DFT results

[SOGGA11] ordered SnS₀.₂Se₀.₆Te₀.₂ (space group I4mm), ε_[001] = -2%, uniaxial: energy relative to the unstrained cell = 6.682 meV/atom, uniaxial stress, positive in tension = -3.900 GPa
[optB88-vdW] C₅BCl₂MnO₅ (space group Fdd2), P = 3 GPa: electron effective mass = 1.84 m_e
[r2SCAN meta-GGA] 36H-SiC (space group P3m1), under +4.5% shear between [0001] and [112̄0]: electron effective mass = 0.53 m_e [measured: unstrained SiC (α, P63mc): electron mass 0.6 m_e (averaged effective mass)]
[r2SCAN meta-GGA] Ir7Ni5 (space group Pmm2): computed band gap = 0.00 eV
[DFT-LDA] ordered Mg₀.₅Hg₀.₅S (space group C2/c): hole mass (harmonic mean over directions) = 0.609 m_e
[HSE06 hybrid DFT] Ru₂CoNi₂Al₃ (space group R3m), ε_[11̄00] = +1%, uniaxial (remark: doubtful: the cells may be in different spin or electronic states, so their differences needn't come from the stated change): density of states within about 0.2 eV of the Fermi level = 0.242 states/eV per atom, spin polarisation near the Fermi level = -6.87 %, largest spin moment on one atom = 2.353 μB
[DFT (PBEsol)] CuPt2IrAl4 (space group Cmmm): volume = 13.8 Å³/atom
[MACE-MPA-0+D3(BJ) (machine-learned potential)] ordered AgAl₀.₅Ga₀.₅O₂ (space group R3̄m): volume = 11.7 Å³/atom
[r2SCAN meta-GGA] alpha-Fe₂O₃ (space group R3̄c), P = 2.5 GPa (remark: doubtful: the run may have ended in a false, metastable or unconverged electronic or spin state): density of states within about 0.2 eV of the Fermi level = 0.195 states/eV per atom, spin polarisation near the Fermi level = -100 %, largest spin moment on one atom = 0.976 μB [measured: Fe2O3 (α, corundum, R-3c) at ambient pressure: ordered moment 5 μB (for Fe)]
[r2SCAN meta-GGA] PbAl2ZrO6 (space group Amm2): electron effective mass = 2.26 m_e
[DFT (PBEsol)] Ti₃Si₄C₇ (space group R3m), (0001) biaxial strain, ε_∥ = +2.4%, ε_⊥ = 0 (remark: doubtful): electron effective mass = 0.84 m_e
[r2SCAN meta-GGA] Zr₂V₂B₃ (space group C2/m), (010) biaxial strain, ε = -1%: density of states within about 0.2 eV of the Fermi level = 0.562 states/eV per atom, energy relative to the unstrained cell = 2.482 meV/atom, mean in-plane stress, positive in tension = -2.919 GPa
[PET-MAD-S 1.6 (machine-learned potential)] ordered SrSe₀.₂₅Te₀.₇₅ (space group Cmmm), ε_[100] = +1.2%, uniaxial: volume = 35.9 Å³/atom
[HSE12s] UCuP₂ (space group I4/mmm): computed band gap = 0.00 eV
[MACE-MPA-0 (machine-learned potential)] RhCoZnAl (space group F-43m): volume = 12.9 Å³/atom
[DFT-LDA] ordered Sr₀.₅Ca₀.₅P₂ (space group C2), P = 3 GPa: computed band gap = 0.00 eV
[r2SCAN meta-GGA] Pt (space group R3̄m): volume = 15.4 Å³/atom [measured: Pt (Fm-3m): volume 15.09 Å³/atom (diffraction)]
[r2SCAN+D3(BJ)] Lu2SeO5 (space group Aem2): hole mass (harmonic mean over directions) = 1.936 m_e
[r2SCAN meta-GGA] Fe₄Co₄PtNi (space group Amm2) (remark: doubtful: it includes the strain energy of another functional's geometry): formation energy = -0.06 eV/atom
[HSE06+D3] Bi3S3O2 (space group I4/mmm), at 1 GPa: lattice constant a = 3.905 Å, lattice constant c = 42.23 Å, density = 7.790 g/cm³, mean distance to the nearest neighbour = 2.386 Å, shortest distance from O to its first shell of neighbours = 2.322 Å, longest distance from O to its first shell of neighbours = 2.322 Å [measured: Bi3S3O2 (I4/mmm) at ambient pressure: a = 3.967, c = 41.285 Å (diffraction)]
[DFT (PBEsol)] WN (space group P6₃/mmc): volume = 10.0 Å³/atom [measured: WN (P-6m2): volume 10.23 Å³/atom (diffraction)]
[DFT-LDA] TmMg3 (space group Pm-3m), on the lattice of TmIn3: magnetic moment = 0.31 μB/atom
[HSE06 hybrid DFT] Sr4TeSe3 (space group P4/mmm): lattice constant a = 4.520 Å, lattice constant c = 12.76 Å, density = 4.556 g/cm³, mean distance to the nearest neighbour = 3.134 Å
[r2SCAN meta-GGA] MnTe (space group P6₃/mmc), (0001) biaxial strain, ε = +2%: largest spin moment on one atom = 4.161 μB [measured: unstrained MnTe (NiAs type, P63/mmc): ordered moment 5 μB (for Mn)]